compound & symmetry & system & functional & remark & result & observed \\
\hline
CdFePBr & - & two-dimensional structure & LDA (VWN) & not the ground state & net magnetic moment 0.73 μB/atom & - \\
Al2PAs & P-4m2 & - & LDA & - & shear modulus (Hill average) 43.79 GPa; Young's modulus (Hill average) 111.1 GPa; elastic constant C11 147.3 GPa; elastic constant C12 32.67 GPa; elastic constant C13 60.05 GPa & - \\
SrBaTi2O6 & Amm2 & - & vdW-DF-cx & - & volume 12.4 Å³/atom & - \\
AgNi$_{3}$In$_{2}$ & No. 187 & - & MACE-MPA-0 (machine-learned potential) & - & lowest optical phonon at the zone centre (negative if imaginary) 52.28 cm⁻¹ & - \\
PbBi2Te4 & - & sheet & PBEsol & - & lattice constant a 4.402 Å; mean distance to the nearest neighbour 3.112 Å; height between the outermost atoms 11.26 Å & - \\
PtTe & No. 194 & - & PET-OMat-S (machine-learned potential) & - & energy relative to the R-3m structure 140.3 meV/atom & - \\
delafossite AuAlO$_{2}$ & No. 166 & at 3 GPa & PBEsol & doubtful & density of states within about 0.2 eV of the Fermi level 0.053 states/eV per atom & - \\
Y$_{4}$CdAs$_{4}$S & No. 160 & +2% uniaxial strain along [0001], other dimensions held & PBE & - & hole mass (harmonic mean over directions) 1.742 m_e; energy relative to the unstrained cell 2.671 meV/atom; uniaxial stress, positive in tension 1.396 GPa & - \\
cubic columbium carbide & - & - & PBE & - & formation energy -0.62 eV/atom & formation enthalpy = -33 kcal/mol, or -0.716 eV/atom (NaCl type, 298 K) \\
AlBNAs & No. 25 & at 4 GPa & LDA & - & volume 11.5 Å³/atom & - \\
ordered CdSe$_{0.5}$Te$_{0.5}$ & No. 115 & - & rSCAN & doubtful: it includes the strain energy of another functional's geometry & formation energy -0.64 eV/atom & - \\
TlBiS2 & R-3m & at 1 GPa & PBE0@PBE & - & calculated band gap 1.30 eV & TlBiS2 (R-3m) at ambient pressure: band gap = 0.4 eV \\
HfSnS$_{2}$Se$_{2}$ & No. 156 & -1.5% biaxial strain in the (0001) plane & PBEsol & - & hole mass (harmonic mean over directions) 0.362 m_e & - \\
Na3ScF6 & P21/c & - & HSE06 & - & calculated band gap 9.35 eV & - \\
VTaO$_{4}$ & No. 119 & spins alternating (101) planes & PBEsol & - & density 6.931 g/cm³; mean distance to the nearest neighbour 1.970 Å & - \\
Ti$_{4}$GaC$_{2}$Bi & No. 187 & +0.75% uniaxial strain along [0001] & PET-OMat-S (machine-learned potential) & - & volume 15.1 Å³/atom & - \\
HfSnSe$_{4}$ & No. 65 & - & rSCAN & - & density of states within about 0.2 eV of the Fermi level 0.130 states/eV per atom & - \\
GdRe$_{4}$Si$_{6}$ & No. 121 & - & PBE+U & - & lattice constant a 6.488 Å; lattice constant c 9.115 Å & - \\
Li$_{3}$Cr$_{2}$Fe$_{2}$O$_{8}$ & No. 12 & - & PBE+U & - & largest spin moment on one atom 4.290 μB & - \\
GaAlN2 & P4/mmm & - & HSEsol & - & calculated smallest direct gap 3.573 eV & - \\
NiZnSe$_{2}$ & No. 166 & - & PBEsol & - & lowest optical phonon at the zone centre (negative if imaginary) 96.19 cm⁻¹ & - \\
ordered Zr$_{0.4}$Ti$_{0.6}$N & No. 12 & at 1.5 GPa & SCAN & - & density of states within about 0.2 eV of the Fermi level 0.399 states/eV per atom & - \\
stannic selenide & No. 122 & - & PBE & - & elastic constant C33 21.24 GPa; elastic constant C44 9.19 GPa; Poisson's ratio (Hill average) 0.247; longitudinal speed of sound in a polycrystal 2.021 km/s; transverse speed of sound in a polycrystal 1.172 km/s; elastic Debye temperature 118.8 K & SnSe2 (1T, CdI2-type, P-3m1): Debye temperature = 180 K (powder, calorimetric, low-temperature heat capacity) \\
KAuSeO6 & P312 & at 12 GPa & PBEsol+D3(BJ) & - & calculated smallest direct gap 1.439 eV & - \\
WS2 & P63/mmc & +2% uniaxial strain along [11-20], other dimensions held & GFN1-xTB (tight binding) & - & energy relative to the unstrained cell 4.117 meV/atom; uniaxial stress, positive in tension 3.764 GPa & - \\
Ca$_{2}$CoGaO$_{5}$ & No. 46 & - & PBE+U & - & largest spin moment on one atom 2.940 μB & - \\
MgHg3Zn2S6 & P3m1 & -2.25% uniaxial strain along [0001] & MACE-MPA-0+D3(BJ) (machine-learned potential) & - & energy relative to the unstrained cell 2.742 meV/atom; uniaxial stress, positive in tension -1.678 GPa & - \\
LaMnCo & No. 74 & - & PBEsol & - & net magnetic moment 1.04 μB/atom & - \\
VW$_{3}$ & No. 65 & +1.6% biaxial strain in the (010) plane & r2SCAN+SOC & - & volume 15.5 Å³/atom & - \\
Ga$_{2}$Al$_{2}$P$_{3}$As & No. 6 & +1.2% biaxial strain in the (100) plane & PBEsol & - & longest distance from Al to its first shell of neighbours 2.436 Å; strain normal to the (100) plane -0.599 % & - \\
wurtzite-derived zinc silicon nitride & - & -1% uniaxial strain along [010] & PBEsol & - & mean electron effective mass 0.33 m_e & - \\
PdSb4 & Ccce & - & PET-OMat-S (machine-learned potential) & without LO-TO splitting & highest zone-center phonon frequency 117 cm-1 & - \\